formula	space group	method	remark	bulk modulus [GPa]	measured
mullite-type BiMn2O5	-	revPBE+D3, Reuss's bound, as under hydrostatic pressure	D3 may have made this false	135	bulk modulus = 138 GPa (synchrotron powder XRD in diamond anvil cell)
rutile manganous fluoride	P4_2/mnm	RPBE	-	72	bulk modulus = 88.8 GPa (rutile, 300 K, adiabatic, Hill average of single-crystal constants, pulse ultrasonic)
FeOCl (iron(III) oxychloride)	Pmmn	vdW-DF2	-	39	bulk modulus = 45 GPa (FeOCl type, 6 K, XRD equation of state)
Mo2N (dimolybdenum nitride)	I4_1/amd	PBEsol	-	322	Mo2N (phase not stated): bulk modulus = 301 GPa
Re2C	P63/mmc	BLYP	-	357	bulk modulus = 375 GPa (single crystal, single-crystal XRD under compression)
AuGa2	Fm-3m	BLYP	-	44	-
hexagonal pentatitanium trisilicide	-	AM05	-	151	bulk modulus = 140 GPa (single crystal, Hill average of elastic constants measured by resonance)
Ca4GdO(BO3)3 (calcium gadolinium oxoborate)	Cm	RPBE	-	86	-